Computed values

We ran PET-MAD-S 1.6 (machine-learned potential) on Cd substituting for Ga in Ti4GaSiC2 (space group P-6m2) (1 in 4) and found that its ΔE_sub is 1.13 eV. When ScF3 (space group Pm-3m) is calculated with PET-MAD-S 1.6 (machine-learned potential), the bulk modulus B0 is 95 GPa. Experiment gives it a bulk modulus of 61 GPa (290 K, neutron powder diffraction). We ran optB88-vdW on the (100) surface of PdCrO4 (space group I41md) (9.5 Å film) (remark: doubtful: it includes the strain energy of another functional's geometry) and found that its surface energy is 0.67 J/m2. When substitutional Se on the Ga site (Se(Ga)) in zinc-blende GaN (space group F-43m) (1/16 substitution) is calculated with HSE06 hybrid DFT, the computed largest Eg near the Fermi energy is 1.363 eV, the computed energy gap between occupied and unoccupied states is 1.363 eV, the cell spin magnetic moment is 1 μ_B and the highest spin moment of any atom is 0.438 μ_B. When undoped GaN (zincblende, F-43m) is measured, the band gap is 3.3 eV (0 K, direct). When substitutional As on the Se site (As(Se)) (5-fold site) in orthorhombic MnSe (space group Amm2) (1/12 substitution) is calculated with r2SCAN+rVV10, the ΔE_sub is 1.69 eV. When substitutional Sc on the Pd site (Sc(Pd)) (4-fold site) in trigonal Pd2Si (space group P31m) (1/18 substitution) is calculated with r2SCAN-L (remark: doubtful: it includes the strain energy of another functional's geometry), the ΔE_sub is 0.57 eV. When a neutral Mg vacancy (V(Mg)) in tetragonal BaMg2Au2 (space group I4/mmm) (25-atom supercell) is calculated with HSE12, the N(E) within ~0.4 eV of EF is 0.401 states/eV per atom. When tetragonal CoSn4(001) (space group I4_1/acd) (11.5 Å slab) is calculated with r2SCAN+rVV10, the computed bandgap energy is 0.00 eV. When monoclinic PbBiO2F(001) (space group P2_1/m) (14.4 Å slab) is calculated with HSE06 hybrid DFT, the mean NN distance is 2.321 Å, the slab thickness between the outermost nuclei is 13.62 Å and the min. internuclear distance is 2.229 Å. We ran r2SCAN meta-GGA on monoclinic MgAgCl3(001) (space group P2_1/m) (17.7 Å slab) and found that its E_vac − E_CBM is 3.63 eV. We ran r2SCAN+SOC on a nanosheet of monoclinic TaMoS4 (space group Pc) (thickness 1 layer) and found that its work function Φ is 6.11 eV. We ran r2SCAN+SOC on trigonal Ir3Si2(11-20) (space group P-3m1) (6.0 Å slab) and found that its N(E) within ~0.2 eV of EF is 0.557 states/eV per atom. We ran r2SCAN meta-GGA on monoclinic ordered AlP0.5As0.5 (space group P2_1/m) and found that its me* is 0.22 m0. When a neutral P antisite on the As site (P(As)) in tetragonal ordered In0.5Ga0.5P0.5As0.5 (space group P-4m2) (32-atom supercell) is calculated with HSE06 hybrid DFT, the average outward movement of the atoms coordinating the defect site is -0.059 Å and the maximum change in position of a host atom is 0.059 Å. We ran SOGGA on Ge substituting for As in YFe4As2 (space group P42/mnm) (1 in 8) (remark: doubtful: it includes the strain energy of another functional's geometry) and found that its ΔE_sub is 0.55 eV. When substitutional Cu on the Ge site (Cu(Ge)) in beta-Ge3N4 (1/18 substitution) is calculated with CAM-B3LYP (remark: doubtful), the computed largest Eg near the Fermi energy is 4.040 eV. We ran TM on substitutional Hf on the Sc site (Hf(Sc)) (next to 12 Al, 3 La and 1 Sc) in monoclinic LaSc3Al8 (space group Cm) (1/9 substitution) (remark: doubtful: it includes the strain energy of another functional's geometry) and found that its ΔE_sub is 0.40 eV. When hexagonal MnCuGa (space group P-62m) is calculated with PET-OMat-S (machine-learned potential), the atomic volume is 13.5 Å^3/atom. When K4ZnSb2 (space group R-3m) is calculated with HSE06 hybrid DFT (remark: doubtful), the orientationally averaged effective hole mass (harmonic average) is 1.530 m0. We ran DFT (PBEsol) on tetragonal TiVAs(100) (space group P4/nmm) (10.6 Å slab) and found that its computed bandgap energy is 0.00 eV. When rhombohedral SrIrNiZn(11-20) (space group R3m) (4.2 Å slab) is calculated with HSE06 hybrid DFT, the work function Φ is 3.82 eV. When a neutral Mo vacancy (V(Mo)) (site 1 of 6) in orthorhombic TiNbMo14 (space group Cmmm) (32-atom supercell) is calculated with DFT (PBEsol), the N(E) within ~0.4 eV of EF is 0.691 states/eV per atom. We ran DFT (PBEsol) on monoclinic RhNi5Cu6 (space group P2/m) and found that its formation energy is 0.07 eV per atom. We ran mBEEF on monoclinic InSbTe4(100) (space group C2/m) (11.1 Å slab) and found that its N(E) within ~0.2 eV of EF is 0.554 states/eV per atom. When tetragonal NbAlC(110) (space group P4/nmm) (4.4 Å slab) is calculated with HSE06 hybrid DFT, the computed bandgap energy is 0.00 eV. When a neutral In antisite on the Sn site (In(Sn)) in tetragonal Sr2PdIn2Sn4 (space group I4/mmm) (36-atom supercell) is calculated with r2SCAN meta-GGA, the N(E) within ~0.4 eV of EF is 0.457 states/eV per atom. We ran r2SCAN meta-GGA on rhombohedral YPt2Al (space group R-3m) and found that its atomic volume is 19.1 Å^3/atom. We ran HSE06 hybrid DFT on substitutional C on the O site (C(O)) (4-fold site) in orthorhombic MgVO3 (space group Cmcm) (1/18 substitution) and found that its computed largest Eg near the Fermi energy is 2.746 eV, its computed energy gap between occupied and unoccupied states is 2.746 eV, its cell spin magnetic moment is 4 μ_B and its highest spin moment of any atom is 0.783 μ_B. When triclinic PdPtSn2S8 (space group P-1) is calculated with DFT-LDA, the Voigt–Reuss–Hill shear modulus is 32.93 GPa, the VRH-averaged elastic modulus E is 83.84 GPa and the ν_VRH is 0.273. When monoclinic LaScZn8Ga4 (space group C2/m) is calculated with PET-OMat-S (machine-learned potential), the formation energy is -0.26 eV per atom. When the (100) surface of MgInAl (space group P4/nmm) (9.3 Å film) is calculated with r2SCAN+rVV10, the work function Φ is 4.00 eV. When a (100)-oriented film of GdVO4 (thickness of about 7 Å, with substitution of the outermost O by S) is calculated with HISS, the computed bandgap energy is 2.92 eV.